At the PBEsol level, AlInO3 in R32 shows a Voigt–Reuss–Hill shear modulus of 88.84 GPa, a Hill-averaged Young's modulus of 231.3 GPa, an elastic tensor component C11 of 351.7 GPa, an elastic tensor component C12 of 167.9 GPa and an elastic tensor component C13 of 115.4 GPa.

At the PBE level, Pd3Au3Sn2 in R-3m shows a formation enthalpy of -0.25 eV/atom.

According to GLLB-SC, a two-dimensional structure of GeSb2Se2Te2 (+3.6% biaxial strain in its plane) has an average electron effective mass of 0.13 m_e.

At the PBE level, Bi2PbTe4 in I-4m2 (at 6 GPa) shows a change in cell volume of -12.43 %.

At the PBE+D3(BJ) level, Mo4Se7Te in Pm (+1.5% biaxial strain in the (001) plane) shows a volume per atom of 20.7 A^3/atom.

According to PBE+D3, zinc-blende CdS in F-43m (+2% uniaxial strain along [001]) has a calculated minimum direct band gap of 1.007 eV. Experiment gives unstrained CdS (F-43m) a band gap of 2.5 eV.

At the PBEsol+SOC level, a two-dimensional structure of BrNZn2 (-1% biaxial strain in its plane) (remark: doubtful) shows an E_vac − E_CBM of 3.67 eV.

According to MACE-MPA-0 (machine-learned potential), CuRh in P-6m2 (remark: without LO-TO splitting) has a highest-frequency Γ mode without LO–TO splitting of 224 cm^-1.

According to PBE, AlGaN2 in P3m1 (+1.5% biaxial strain in the (11-20) plane) has a hole effective mass mh* harmonically averaged over directions of 0.571 m_e, an elastic strain energy of 5.837 meV atom⁻¹ and a mean in-plane stress (negative in compression) of 5.636 GPa.

At the EAM (force field) level, CoFe2Ni2 in R-3m (remark: without LO-TO splitting) shows a highest-frequency Γ mode without LO–TO splitting of 290 cm^-1.

At the PET-MAD-S 1.6+D3(BJ) (machine-learned potential) level, F6K2NaY double perovskite shows a Voigt–Reuss–Hill shear modulus of 16.06 GPa, a Hill-averaged Young's modulus of 42.87 GPa, an elastic tensor component C11 of 91.15 GPa, an elastic tensor component C12 of 19.40 GPa, an elastic tensor component C44 of 8.73 GPa and a ν (Hill average) of 0.335.

At the PBEsol0 level, MoS4W in P-6m2 shows a calculated bandgap energy of 2.01 eV. Experimentally, MoS4W (alloy, P63/mmc) has a band gap of 1.4 eV (photoluminescence at ambient conditions).

According to PET-OMat-S (machine-learned potential), Ba3AsPO8 in R3m (+1.5% uniaxial strain along [0001]) has a volume per atom of 16.1 A^3/atom.

At the PBEsol level, AuF4K2 in C2/m (started as C2/m) shows a formation enthalpy of -1.88 eV/atom.

According to LAK, Mg3SnO4 in Pm-3m has a calculated bandgap energy of 0.00 eV.

According to GW (G₀W₀@PBE), N2SiZn in P3m1 has a calculated minimum direct band gap of 1.543 eV.

At the MACE-MPA-0 (machine-learned potential) level, rock-salt FNa in Fm-3m (+1% uniaxial strain along [110]) shows a lowest ω_opt(Γ) (< 0 if imaginary) of 196.1 cm^-1.

At the PET-OMAD-S (machine-learned potential) level, B2N4ScY in P4/mmm (remark: without LO-TO splitting) shows a highest-frequency Γ mode without LO–TO splitting of 943 cm^-1.

At the mBJ level, Sn4S7Se in R3m shows an average electron effective mass of 0.47 m_e.

According to rev-vdW-DF2, Ge3Se4Sn in Pm has an average electron effective mass of 0.23 m_e.

According to PBEsol, La2MnO6Sn in C2/m (-1% uniaxial strain along [100]) has a largest on-site spin moment of 3.970 μ_B, an elastic strain energy of 0.607 meV atom⁻¹ and a uniaxial tensile stress (negative in compression) of -1.390 GPa.

At the PBE+D3 level, InTe in C2/m (remark: doubtful: it relaxed to a cell whose proportions differ from the given one's by over 8%) shows a volume per atom of 33.3 A^3/atom. As measured, InTe (Fm-3m) has a volume of 29.22 Å³/atom (diffraction).

At the PBEsol level, CoNi3Si8 in Pmmm (+3.6% uniaxial strain along [001]) (remark: doubtful: the k-mesh, or the interpolation on it, may be too coarse) shows an average DOS within approximately ±0.4 eV of the Fermi level of 0.208 states/eV per atom.

According to PBEsol, Ge in C2/m has an average DOS within approximately ±0.4 eV of the Fermi level of 0.438 states/eV per atom and an E − E(diamond structure) of 251.8 meV atom⁻¹.

According to PBE, ZrP2 in P6/mmm has an average DOS within approximately ±0.2 eV of the Fermi level of 0.587 states/eV per atom and a mean Fermi velocity ⟨vF⟩ of 6.949 10⁵ m/s.

According to PET-OMat-S (machine-learned potential), NiCu4Zn5 in P4/mmm (+0.8% biaxial strain in the (001) plane) has a volume per atom of 12.8 A^3/atom.

According to PBEsol, Na2Mn2AsSb in P4mm (remark: not the ground state) has a magnetic moment of 0.73 μ_B/atom.

At the PET-OMat-S (machine-learned potential) level, Bi2LaLi in P4/nmm (+1.5% uniaxial strain along [110]) shows an elastic strain energy of 1.152 meV atom⁻¹ and a uniaxial tensile stress (negative in compression) of 0.711 GPa.

At the PBEsol level, Ag9CuIn2Sn4 in Cm (+3% uniaxial strain along [100], other dimensions held) shows an average nearest-neighbor distance of 2.861 Å, a d_min(Cu–first shell) of 2.775 Å and a maximum first-shell Cu–neighbour separation r_max of 3.461 Å.

At the PBE level, Al2Cu5Rh in R-3m shows an average DOS within approximately ±0.2 eV of the Fermi level of 0.312 states/eV per atom.

According to PBEsol, AgCa2Pb in Amm2 (on the lattice of Ca2AgSn) has an average nearest-neighbor distance of 3.100 Å and a mean Pb-site bond distance (CN = 9) of 3.169 Å.

At the r2SCAN level, AgRuTaTi in F-43m (at 2 GPa) shows a volume per atom of 16.1 A^3/atom.